First-principles data

DFT-r2SCAN predicts that the francium indium chloride FrIn<sub>2</sub>Cl<sub>3</sub> (I4/mmm) has an average high-frequency dielectric constant of 3.599 and a long-wavelength index of refraction (isotropic average) of 1.897. DD-PBE0+SOC gives the calcium niobium oxide CaNb<sub>2</sub>O<sub>6</sub> (C2/m) a computed band gap of 6.07 eV. SevenNet-0 (machine-learned potential) gives the scandium tin telluride ScSnTe (P4/nmm) (+1% (001) biaxial strain) (remark: without LO-TO splitting) a top zone-centre optical mode of 189 cm^-1. DFT-HSE06 predicts that intermetallic ScPdNi<sub>4</sub> (F-43m) has a lowest optical phonon frequency at Γ (imaginary shown as negative) of 133.6 cm^-1. PET-OMat-S (machine-learned potential) predicts that the magnesium mercury zinc telluride MgHg<sub>3</sub>ZnTe<sub>5</sub> (R3m) has an E<sub>f</sub> of -0.35 eV per atom. DFT-r2SCAN gives intermetallic Ta<sub>5</sub>Mo (P-3m1) a density of states within about 0.2 eV of the Fermi energy of 1.087 states/eV per atom, a free-carrier plasma energy averaged over all directions of 6.357 eV, a Drude ħω_p (ab-plane component) of 6.485 eV, a c-axis Drude plasma frequency of 6.095 eV, a (ρλ)_avg over directions of 6.721 10⁻¹⁶ Ω m² and a bulk resistivity × MFP, basal plane of 6.335 10⁻¹⁶ Ω m². DFT-HSE06 gives IrPb (P63/mmc) a V/N of 20.7 A^3/atom. Experimentally, it has a volume of 19.21 Å³/atom (diffraction). mBEEF gives the lead tin titanium oxide Pb<sub>3</sub>SnTi<sub>2</sub>O<sub>9</sub> (P4mm) an E<sub>f</sub> of -2.18 eV per atom. DFT-PBEsol predicts that HfB (Cmcm) has a computed band gap of 0.00 eV. When HfB (cubic, Fm-3m) is measured, the band gap is 0 eV (a metal, no gap). PET-OMat-S (machine-learned potential) gives Cu3AsTe4 (I-42m) (+2% uniaxial strain along [100]) a V/N of 27.3 A^3/atom. DFT-PBEsol gives Al2 O1 S7 W2 (Imm2) a frequency of the highest optical mode at Γ in the computed cell of 649.8 cm^-1. PET-OMAD-S (machine-learned potential) gives Al4 N3 P1 (Pm) a Debye temperature (elastic) of 706.9 K. vdW-DF-cx predicts that intermetallic TiTaAl<sub>6</sub> (C2/m) (remark: doubtful: it includes the strain energy of another functional's geometry) has an E<sub>f</sub> of -0.37 eV per atom. DFT-PBEsol gives TaAs2 (P6422) (remark: doubtful) a density of states within about 0.2 eV of the Fermi energy of 0.501 states/eV per atom. MS1 predicts that the strontium gallium aluminum telluride SrGaAlTe<sub>4</sub> (P4/nbm) has a V/N of 33.9 A^3/atom. GFN1-xTB (tight binding) gives 4H-SiC (-1% (11-20) biaxial strain) an elastic strain energy of 3.255 meV atom⁻¹ and a mean biaxial stress (tension positive) of -4.659 GPa.